Computed values

Crystal	Space group	System	Method	Remark	Ionization energy [eV]	measured
ordered InP0.5As0.5(11-20) surface	R3m	film thickness 6.3 Å	GGA-PBEsol	-	5.1	-
InN3Sc2(10-10) surface	P-3m1	film thickness 11.1 Å	HSE06+D3(BJ)-ATM	-	4.0	-
Sb4Se3Te3	C2/m	sheet, 1 layer	HSE06+D3(BJ)	-	5.4	-
KLaO3Pd(100) surface	C2/m	film thickness 6.5 Å	PBE0@PBE	-	4.6	-
ordered Ge0.25Si0.75(001) surface	P2/m	film thickness: 20.1 Å, termination: H	GGA-PBE	-	4.2	-
Al2AsGaP2(010) surface	Imm2	film thickness 11.7 Å	r²SCAN	-	5.6	-
GaIn4P3Sb2(11-20) surface	R3m	film thickness 6.4 Å	GGA-PBEsol	-	5.0	-
In4AlPAs4	R3m	(11-20) surface, 6.4 Å film	PBE+D3	-	5.0	-
BeP2Si	-	film with its surfaces parallel to the (11-20) planes, ~11 Å thick, indexed on the ordered crystal's axes, outermost P replaced by Sb	optB88-vdW	-	5.2	-
MgZn2S2Se	P3m1	(11-20) surface, 3.9 Å film	PBE0@PBE	-	7.3	-
AgGaO2(11-20) surface	P3m1	film thickness 4.7 Å	GGA-PBEsol	-	6.2	-
Cd2O4Si(010) surface	Pbam	film thickness 14.6 Å	LDA	-	5.5	-
S2W	P63/mmc	ultrathin sheet, N = 3 layers	vdW-DF	-	5.6	S2W (R3m): ionisation energy = 5.74 eV (film, 1 layer)
LaCuOS	P4/nmm	(100) surface, 3.9 Å film	GGA-PBEsol	-	4.3	-
AgS2Sc(11-20) surface	R3m	film thickness 7.5 Å	HSE06	-	6.4	-
CuPt-ordered In0.5Al0.5P(11-20) surface	-	film thickness 6.1 Å	GGA-PBE	-	5.4	-
AlIn2NP2(11-20) surface	P3m1	film thickness 5.8 Å	GGA-PBEsol	-	5.2	-
Ba2CaB2O6	C2/m	(100) surface, 12.6 Å film	AM05	-	3.5	-
Ga2InP3(10-10) surface	P63mc	film thickness 6.8 Å	HSE06@PBE	-	5.5	-
SnPbSTe	R3m	(11-20) surface, 4.4 Å film	HSEsol	-	5.2	-
AlIn2P3(010) surface	Cc	film thickness 6.1 Å	LDA	-	5.5	-
ScInN2	-	(100) film, about 10 Å thick ({110} on the underlying cubic axes), with Y for the outermost Sc	GGA-PBE	-	3.2	-
ilmenite O3SnZn(0001) surface	-	film thickness 9.5 Å	HSE06@PBE	-	8.3	-
beta-N4Si3(0001) surface	P63/m	film thickness 5.8 Å	LAK	-	6.4	-
MgCdSSe	P3m1	(11-20) surface, 8.3 Å film	HSE06@PBE	-	6.9	-
ordered GeS0.5Se0.5	-	neutral vacant selenium site in a sheet, 32 atoms per supercell	GGA-PBEsol	doubtful	4.5	-
BrCsI5RbSi(010) surface	Imm2	film thickness 7.9 Å	GGA-PBEsol	-	5.6	-
Si3Ge2C3	Fmm2	(110) surface, 9.5 Å film	GGA-PBEsol	-	4.8	-
GaN	-	film with its surfaces parallel to the (10-10) planes, slab thickness of about 8 Å	TPSS	-	5.6	-
S6Sn2Zr	C2/m	ultrathin sheet, 1L nanosheet	LDA	-	6.8	-
SbSe3Sr	R-3	ultrathin sheet, N = 2 layers	PBE+rVV10L	-	6.0	-
TaNbO5	P21/m	(010) surface, 3.8 Å film	HSE06@PBE	-	7.9	-